DFT results

mBEEF run on InGa3SbAs3 [Pmm2] finished: cell volume per atom = 25.8 Å^3/atom
DFT-r2SCAN run on V2Al3 [C2/m] finished: cell volume per atom = 14.3 Å^3/atom
MACE-MPA-0+D3(BJ) (machine-learned potential) run on Mo3WSeS7 [Cm] finished: cell volume per atom = 18.1 Å^3/atom
DFT-HSE06 run on Rb5H3Cl2 [C2/m] finished: cell volume per atom = 31.4 Å^3/atom
DFT-HSE06 run on tin(II) sulfide (SnS) [I4/m] finished: cell volume per atom = 31.0 Å^3/atom [measured: SnS (Pnma): volume = 24.54 Å³/atom (diffraction)]
SevenNet-l3i5 (machine-learned potential) run on InCu3O2 [Cmce] finished: cell volume per atom = 15.6 Å^3/atom
DFT-PBEsol run on Sn2Ge3SeTe4 [R3m] finished: cell volume per atom = 27.2 Å^3/atom
BEEF-vdW run on BaSrMg5Ag5 [Pmmm] finished: cell volume per atom = 25.2 Å^3/atom